Nb4Rh (R-3m), C_{i}^× defect, supercell of 35 atoms
functional: DFT-r2SCAN
maximum host-atom displacement Δr_max: 0.365 Å

N2OTaY (Pmc21)
functional: HISS
calculated Eg (direct): 3.263 eV
harmonic mean of the directional hole effective masses: 1.258 m0
expt.: N2OTaY (alloy, Pnma): band gap 2.1 eV (diffuse reflectance)

Mn2Fe2Co (R-3m), (10-11) surface, 6.3 Å film
functional: DFT-r2SCAN
remark: doubtful
γ_surf: 0.5 J/m²

Cu2GaNi3 (P-3m1), (11-20)-oriented surface, film 7.9 angstroms in thickness
functional: DFT-PBEsol
D(E) averaged from about 0.2 eV below to about 0.2 eV above EF: 0.527 states/eV per atom